DFT results

[DFT (r2SCAN)] Ga3 In2 N1 O6 [R3m, #160]: density ρ = 6.59 g/cm³, energy relative to competing phases = 17 meV/atom, atomisation energy per atom = 4.66 eV/atom
[DFT (r2SCAN)] Ga1 O3 Rh1 [P63/mmc, #194]: bulk elastic modulus = 233 GPa
[DFT (r2SCAN)] Os8Al4Ge3Si6 [Cc], (001) surface (remark: may be polar): E_surf = 1.9 J/m2
[DFT (r2SCAN)] Nb1 O6 Ti1 V1 [P21, #4]: formation energy per atom = -3.0 eV/atom
[HSE06 with spin-orbit coupling where it matters, over all directions] cubic SrGeO3: CBM effective mass = 0.21 m_0
[r2SCAN+rVV10] HgC6 [P6/mmm]: calculated electronic band gap = 0.0 eV
[ensemble Monte Carlo (on r2SCAN's valleys corrected by HSE06)] MgS [F-43m]: percentage fall in electron velocity from its maximum on doubling the field = 6 %, electron vd,max = 1.62 10⁷ cm/s, applied field needed to bring electrons to 90% of their highest drift velocity = 120 kV/cm, μe along the field (Monte Carlo) = 270 cm² V⁻¹ s⁻¹, mean electron energy ⟨E⟩ (F = 100 kV/cm) = 0.080 eV, transient electron drift velocity averaged over the initial 50 nm at 100 kV/cm = 1.23 10⁷ cm/s
[DFT (r2SCAN)] Ba2 Hf1 O6 Ti1 [Fm-3m, #225]: magnetic moment = 0.0 μB/atom
[r2SCAN, for the best-conducting or the mean polarisation] Na1 O9 Sr2 Ta3 [P-3c1, #165]: lowest plasmon resonance energy (max-conductivity or avg. polarization) = 2.14 eV
[r2SCAN+rVV10] As2 Pd3 Se4 [C2/c, #15]: modulus of rigidity = 26 GPa, Young's modulus = 68 GPa
[Boltzmann equation in the hybrid HSE06, with Cr's mass set to 12] Cr1 Mg1 O7 P2 [C2, #5], temperature: 600, mass of: Cr, mass: 12.0: phonon ⟨Γ/ω⟩ at 600 K (HSE06, BTE, modified mass for one element) = 11.91 %
[DFT (r2SCAN)] F17 K3 Pb5 Th1 [P1, #1], (0 0 1) face: E_surf = 0.4 J/m2
[DFT (r2SCAN)] O3 Pt1 Zn2 [P-4m2, #115]: density ρ = 8.50 g/cm³, energy relative to competing phases = 58 meV/atom, atomisation energy per atom = 4.07 eV/atom
[DFT (r2SCAN)] O1 Ta6 [C2/c, #15], (1 0 -1) face: electron work function = 3.6 eV
[r2SCAN+U] Fe5B2N2F10 [P21]: bulk elastic modulus = 65 GPa
[DFT (r2SCAN)] B6 O13 Zn4 [I-43m, #217]: modulus of rigidity = 95 GPa, Young's modulus = 247 GPa
[hybrid DFT (HSE06)] KN3H [P1] (remark: without LO-TO splitting): ω_max(Γ) = 3581 cm-1
[DFT (r2SCAN)] B2 Mo3 [P4/mbm, #127], (3 0 1) face: electron work function = 4.5 eV
[hybrid DFT (HSE06)] Dy9 F11 S8 [Imm2, #44] (remark: 4f levels left out): calculated electronic band gap = 2.2 eV
[r2SCAN+U] Co2 Mg1 Mn1 O6 [R3, #146], temperature: 300 (remark: without scattering by spins): lattice thermal conductivity along the most conductive direction at room temperature (BTE, r2SCAN+U) = 35.77 W m⁻¹ K⁻¹, average lattice thermal conductivity of the isotopically pure crystal at room temperature (BTE, r2SCAN+U) = 34.70 W m⁻¹ K⁻¹, a-axis lattice thermal conductivity κ_lat at room temperature (r2SCAN+U, phonon BTE) = 33.76 W m⁻¹ K⁻¹, κ_lat,b (300 K, BTE, r²SCAN+U) = 33.76 W m⁻¹ K⁻¹, κph ∥ c (300 K, BTE, r2SCAN with Hubbard U) = 35.77 W m⁻¹ K⁻¹
[r2SCAN+rVV10] (ClF2)(AsF6) [C2/c]: calculated electronic band gap = 4.1 eV
[DFT (r2SCAN)] Ho3 Tm1 [P-6m2, #187]: density ρ = 8.87 g/cm³, N(EF) = 0.913 per eV per atom
[Boltzmann equation in r2SCAN] Ge1 O4 Zr1 [I41/amd, #141], temperature: 300: κl,avg (300 K, phonon BTE, r2SCAN) = 13.85 W m⁻¹ K⁻¹, smallest principal value of the lattice thermal conductivity tensor at room temperature calculated with the r²SCAN functional = 13.0 W m⁻¹ K⁻¹, κL,max/κL,min at room temperature (r2SCAN, BTE) = 1.20, mean fractional phonon linewidth at room temperature from r²SCAN Boltzmann transport calculations = 1.38 %, r2SCAN BTE coherent share of κ_lat at room temperature = 3.68 %
[rev-vdW-DF2] CO2-I: atomic volume = 15 A^3/atom; vs measured: volume 14.82 Å³/atom (150 K, diffraction)
[r2SCAN+rVV10] Cs2 H1 [Pbcn, #60]: calculated electronic band gap = 0.0 eV
[DFT (r2SCAN)] Th2N2S [P-3m1], (01-11) surface: ionisation energy = 4.5 eV
[r2SCAN+rVV10] B1 P1 [P63mc, #186], (10-11) face (remark: may be polar): E_surf = 2.4 J/m2
[DFT (r2SCAN)] L12 MgAl3: density ρ = 2.53 g/cm³, energy relative to competing phases = 18 meV/atom, atomisation energy per atom = 3.11 eV/atom, N(EF) = 0.33 per eV per atom
[r2SCAN, from the elastic constants] O9 Ta2 V4 [P-3c1, #165]: vL (polycrystal) = 6.17 km s⁻¹, S-wave velocity VS of the polycrystalline aggregate = 3.10 km s⁻¹, elastic Debye temperature = 463 K
[evGW0] S2 Te1 [P-3m1, #164]: calculated electronic band gap = 0.6 eV
[DFT (r2SCAN)] As2 Ge1 Si1 [P2/m, #10]: formation energy per atom = -0.1 eV/atom
[r2SCAN, from the optical spectrum] Ag1 Mg1 Sn1 [F-43m, #216]: ωp,intra = 6.82 eV